DFT results

[revPBE] Al3Cu2Ni in P-3m1, (10-10) surface, 14.3 Å film: density of states within about 0.2 eV of the Fermi level = 0.264 states/eV per atom
[GGA-PBEsol] CuNiCo in I4mm, (110) surface, 5.2 Å film: theoretical band gap = 0.00 eV
[r²SCAN] ordered Al0.5Ga0.5N in P-4m2: theoretical band gap = 3.26 eV
[GGA-PBE] ordered In0.5GaAl0.5O3 in Cm: lattice constant a = 12.71 Å, lattice constant b = 3.147 Å, lattice constant c = 5.939 Å
[GGA-PBEsol] Pd2GeSi in P21/m, (010) surface, 5.2 Å film: mean distance to the nearest neighbour = 2.403 Å, distance between the film's outermost nuclei = 3.436 Å, shortest distance between two atoms = 2.369 Å
[GGA-PBEsol] MgAl3 in Cmmm, Ga substituting for Mg, 1 in 8 (remark: doubtful): density of states within about 0.4 eV of the Fermi level = 0.347 states/eV per atom
[MACE-MPA-0 (machine-learned potential)] TiO2(B) in C2/m, (100) surface, 17.6 Å film: surface energy = 0.70 J/m2; vs lab value: TiO2 (rutile, P42/mnm): mean surface energy = 2.2 J/m² (anhydrous surface)
[RPBE] FeInO3 in P63/mmc, Cl substitutional on O (4-fold site), 16.7% Cl (remark: doubtful: it relaxed to a cell whose proportions differ from the given one's by over 8%): density of states within about 0.4 eV of the Fermi level = 0.390 states/eV per atom, spin polarisation near the Fermi level = -93.59 %, net spin moment of the cell = 9.087 μB, largest spin moment on one atom = 3.911 μB
[rVV10] AlCu2Co2 in Imm2, (110) surface, 8.3 Å film (remark: doubtful: it includes the strain energy of another functional's geometry): surface energy = 1.63 J/m2
[LDA] alpha-GeSe in Pnma, sheet, 1 layer: ionization energy = 4.81 eV; vs lab value: GeSe (orthorhombic (GeS-type, Pnma)): ionisation energy = 5.47 eV (photoemission)
[GGA-PBEsol] ordered Al0.25Ga0.75Sb0.25As0.75 in R3m: energy of formation = -0.26 eV/atom
[GGA-PBEsol] lanthanum hexaboride (LaB6) in Pm-3m, (111) surface, 4.8 Å film: ionization energy = 4.13 eV
[revPBE] Nb2BiTaLi4O12 in R3: mean electron mass = 2.63 m_e
[HSE] ordered Hf0.5Ti0.5O2 in I-4m2, (100) surface, 3.9 Å film: theoretical smallest direct gap = 5.754 eV
[r²SCAN] AgZr in R-3m: lattice constant a = 3.003 Å, lattice constant c = 15.37 Å
[GGA-PBE] AlGaNiPd in P4mm: density of states within about 0.2 eV of the Fermi level = 0.361 states/eV per atom, mean Fermi velocity = 8.115 10⁵ m/s